DFT results

| Formula | Space group | measured | Theory | Remark | Highest optical phonon frequency at Γ [cm^-1] |
|---|---|---|---|---|---|
| NiAs-type MnSb | P63/mmc | - | r²SCAN | without LO-TO splitting | 236 |
| SnSbF5 | Pbcm | - | r2SCAN+rVV10 | without LO-TO splitting | 559 |
| SrCaZnP2 | Cmc21 | - | r²SCAN | without LO-TO splitting | 310 |
| Gd5V2O12 | C2 | - | r2SCAN+U | without LO-TO splitting | 757 |
| Cu2AsPO7 | Cm | - | r²SCAN | without LO-TO splitting | 1137 |
| Bi2(SO4)(TeO3)2 | C2/c | - | r²SCAN | without LO-TO splitting | 1106 |
| SrV2F6 | P-31m | - | r2SCAN+U | without LO-TO splitting | 445 |
| CsGeTaS5 | P-1 | - | r2SCAN+rVV10 | has imaginary modes; without LO-TO splitting | 429 |
| shandite Co3InSnS2 | - | - | r²SCAN | without LO-TO splitting | 424 |
| LaInTe2 | Amm2 | - | r2SCAN+rVV10 | without LO-TO splitting | 164 |
| Ca2VN3 | C2/c | - | r²SCAN | without LO-TO splitting | 944 |
| PtIn6Si2O9 | Fm-3m | - | r²SCAN | without LO-TO splitting | 873 |
| Li3CuO3 | P42/mnm | - | r²SCAN | without LO-TO splitting | 671 |
| CaAuSb | P63/mmc | - | r²SCAN | has imaginary modes; without LO-TO splitting | 207 |
| Ag3TaTe4 | P-43m | - | r2SCAN+rVV10 | without LO-TO splitting | 199 |
| Bi3AsTe3 | P21/m | - | r2SCAN+rVV10 | has imaginary modes; without LO-TO splitting | 154 |
| Y7ScO12 | C2/c | - | r²SCAN | without LO-TO splitting | 601 |
| PSe2 | C2/m | - | r2SCAN+rVV10 | has imaginary modes; without LO-TO splitting | 404 |
| Bi2FeSnO6 | P21/c | - | r2SCAN+U | without LO-TO splitting | 595 |
| BaTm2Se4 | Pnma | - | r2SCAN+rVV10 | without LO-TO splitting | 211 |
| Y2TiSnO7 | Imma | - | r²SCAN | has imaginary modes; without LO-TO splitting | 785 |
| BaTm2S4 | Pnma | - | r2SCAN+rVV10 | without LO-TO splitting | 334 |
| Pb3SnTe4 | Pm-3m | Sn0.25Pb0.75Te (alloy, Fm-3m): highest zone-centre phonon 35.7 cm⁻¹ (film, 300 K, infrared reflectivity) | r2SCAN+rVV10 | has imaginary modes; without LO-TO splitting | 81 |
| Cu3Ga2(SeO3)6 | P21/c | - | r²SCAN | without LO-TO splitting | 844 |
| Ba3Fe2ZrO8 | P-3m1 | - | r2SCAN+U | has imaginary modes; without LO-TO splitting | 792 |
| Cs2NaBi | P63/mmc | - | r2SCAN+rVV10 | without LO-TO splitting | 128 |
| GaTeS3 | P21/c | - | r2SCAN+rVV10 | without LO-TO splitting | 409 |
| VP2O6 | C2/c | - | r2SCAN+U | without LO-TO splitting | 1274 |
| Li4BiRhO6 | C2 | - | r²SCAN | without LO-TO splitting | 564 |
| Ba2CoTiO6 | C2/m | - | r2SCAN+U | without LO-TO splitting | 784 |
| Ca10(AsO4)6Se | P-3 | - | r²SCAN | without LO-TO splitting | 896 |
| CaYO(BO3) | Pnma | - | r²SCAN | without LO-TO splitting | 1346 |